Calculated properties

1. Zn4SSe2Te (Amm2, No. 38): HSE06 calculated minimum direct energy gap 1.672 eV
2. TiAu4 (I4/m, No. 87), +1.5% [100] uniaxial strain, lateral dimensions fixed: r2SCAN (remark: without LO-TO splitting) highest Γ-point phonon frequency 197 cm⁻¹
3. Sc2GeSe (C2/m, No. 12): LAK N(E) within ~0.4 eV of E_F 0.198 states/eV per atom
4. Li2MnSnSe4 (I-4): BLYP net spin moment 0.00 μB per atom
5. Ba2HfSe4 (I4/mmm): SevenNet-l3i5 (machine-learned potential) (remark: without LO-TO splitting) highest Γ-point phonon frequency 211 cm⁻¹
6. Ga2Al2As3Bi (Cmm2, No. 35): GFN1-xTB (tight binding) atomic volume 26.2 A^3/atom
7. lead monoxide (Pmn21, No. 31), fixed SnO cell: GW (G₀W₀@r2SCAN) calculated minimum direct energy gap 2.811 eV; vs expt.: unstrained PbO (P4/nmm): smallest direct gap 2.84 eV (300 K, optical absorption)
8. Zn3SSe2 (P3m1, No. 156): PBEsol atomic volume 21.3 A^3/atom